DFT results

| formula | symmetry | system | functional | remark | E_f [eV atom⁻¹] | measured |
|---|---|---|---|---|---|---|
| B2CS | P3m1 | - | PBE | doubtful: it includes the strain energy of another functional's geometry | -0.03 | - |
| PTaO4 | Cmmm | - | LDA | - | -2.52 | - |
| InAl2BN4 | Cm | - | PET-MAD-S 1.6+D3(BJ) (machine-learned potential) | - | -0.65 | - |
| MgSnGe2As4 | Cm | - | PBE | doubtful: it includes the strain energy of another functional's geometry | 0.11 | - |
| HfSi3O8 | Cmmm | - | PBEsol | doubtful: it includes the strain energy of another functional's geometry | -2.86 | - |
| InGaSbAs | R3m | - | LDA | - | -0.11 | - |
| TaWSi2 | R-3m | - | PBE | - | 0.27 | - |
| ordered W0.5Mo0.5Te2 | P3m1 | - | LDA | doubtful: it includes the strain energy of another functional's geometry | -0.14 | - |
| NiO | R-3m | - | r²SCAN | - | -1.17 | formation enthalpy -239.7 kJ/mol (powder, 298 K, experimental value from Kubaschewski's thermochemical tables) |
| NbMoTe4 | Cm | - | r2SCAN+rVV10 | - | -0.41 | - |
| IrNiSi4 | P4/mmm | - | PET-OMat-S (machine-learned potential) | - | -0.44 | - |
| Mn3Pt3Ni2 | P4mm | - | SevenNet-0 (machine-learned potential) | not the ground state | -0.11 | - |
| Mn6FePd | Pm-3 | - | PBE | not the ground state | 0.16 | - |
| TaInF5 | Immm | - | LDA | - | -2.34 | - |
| Ge2In2Te5 | P-3m1 | - | LDA | doubtful: it includes the strain energy of another functional's geometry | -0.12 | - |
| ZrAs | P63/mmc | started as wurtzite | PBEsol | - | -0.85 | - |
| Li2AgSn | Fm-3m | - | rVV10 | - | -0.31 | - |
| cubic double perovskite ScPb2SbO6 | - | - | PBE | - | -1.83 | - |
| CdFeSSe | Cm | - | r²SCAN | doubtful: it includes the strain energy of another functional's geometry | -0.52 | - |
| CrZnSe2 | P3m1 | - | PET-OMat-S (machine-learned potential) | - | -0.41 | - |
| In2GaAs3 | P3m1 | ordered P3m1 structure with 17% unlike-atom pairs | PBEsol | doubtful: it includes the strain energy of another functional's geometry | -0.19 | - |
| NaLiFe2Sb2 | P4mm | - | MACE-MPA-0 (machine-learned potential) | - | -0.12 | - |
| SnCdSe2 | R-3m | - | MACE-MPA-0 (machine-learned potential) | - | -0.46 | - |
| C14 Laves phase TiFe2 | P63/mmc | - | SevenNet-l3i5 (machine-learned potential) | - | -0.34 | formation enthalpy -81.6 kJ/mol (at 298 K, by solution calorimetry) |
| titanium orthosilicate | F-43m | - | PW91 | doubtful: it includes the strain energy of another functional's geometry | -2.95 | - |
| ScAlN2 | P-6m2 | - | r2SCAN+rVV10 | - | -1.68 | - |
| Mo3Co3SnGeSi2 | Pm | - | r²SCAN | doubtful: it includes the strain energy of another functional's geometry | -0.01 | - |
| InGaPAs | R3m | - | WC | doubtful: it includes the strain energy of another functional's geometry | -0.27 | - |
| LiAuBr2 | R-3m | - | PBEsol | - | -0.71 | - |
| V3PtSi4 | Pm | - | PBEsol | - | -0.37 | - |
| Hf2CN | Cm | - | PET-OMat-S (machine-learned potential) | - | -1.47 | - |
| V3Fe3C | Fd-3m | - | PBE | - | -0.24 | - |